First-principles data

When InMgLi2 (Fm-3m) is calculated with PBEsol, the volume is 18 Å³ per atom.

We ran r2SCAN on ZnMgGe2As4 (I-4) and found that its volume is 24 Å³ per atom.

We ran PET-OMat-S (machine-learned potential) on Heusler TiCu2In (Fm-3m) and found that its volume is 15 Å³ per atom. When TiCu2In (Fm-3m) is measured, the volume is 15.05 Å³/atom (diffraction).

When Ga2ZnMgSr (I-4m2) is calculated with r2SCAN, the volume is 22 Å³ per atom.

We ran MACE-MPA-0 (machine-learned potential) on PrMn2Ge2 (I4/mmm) and found that its volume is 18 Å³ per atom.

We ran HISS on Mo3V2 (Fmmm) and found that its volume is 14 Å³ per atom.

When Al2InLi3Se6 (I-4) is calculated with MACE-MPA-0 (machine-learned potential), the volume is 25 Å³ per atom.

We ran LDA on SeO2 (P2_12_12_1) and found that its volume is 13 Å³ per atom. In experiments on SeO2 (P42/mbc), the volume is 14.58 Å³/atom (139 K, diffraction).

We ran HSE06 on AgLuSSe (R-3m) and found that its volume is 23 Å³ per atom.

When NiCu (C2/m) is calculated with SevenNet-0 (machine-learned potential), the volume is 11 Å³ per atom.

We ran BLYP on Cu4Sr3BaSb4 (C2/m) and found that its volume is 29 Å³ per atom.

We ran r2SCAN+D3(BJ) on SiSSe (C2/m) (-4.5% biaxial strain in the (001) plane) and found that its volume is 24 Å³ per atom.

We ran r2SCAN+D3(BJ)-ATM on SnPd2Ti (P4/mmm) and found that its volume is 17 Å³ per atom.

When RhMg2 (C2/m) is calculated with HSE06, the volume is 17 Å³ per atom.

We ran PET-OMAD-S (machine-learned potential) on NiCaBN (P4/nmm) and found that its volume is 11 Å³ per atom.

When Hf4PdIn (P2/m) is calculated with BEEF-vdW, the volume is 21 Å³ per atom.

When ordered Sn0.2Ge0.8 (R3m) (+0.8% uniaxial strain along [0001]) is calculated with PBEsol, the volume is 25 Å³ per atom.

When BaIn2PbCl6 (R3) is calculated with PBEsol, the volume is 34 Å³ per atom.

When SnSi5C6 (P3m1) is calculated with GFN1-xTB (tight binding), the volume is 12 Å³ per atom.

We ran r2SCAN-L on SnZr2Mg (I4/mmm) and found that its volume is 22 Å³ per atom.

When PtCaP (P-6m2) is calculated with OFR2, the volume is 20 Å³ per atom.

When NbAg2LiSe2S2 (P2) is calculated with PBEsol, the volume is 27 Å³ per atom.

We ran r2SCAN+D3(BJ)-ATM on Ca2Sr6N4Se (R3m) and found that its volume is 26 Å³ per atom.

When Fe3Ru3Zr2HfSi3 (Imm2) is calculated with AM05, the volume is 14 Å³ per atom.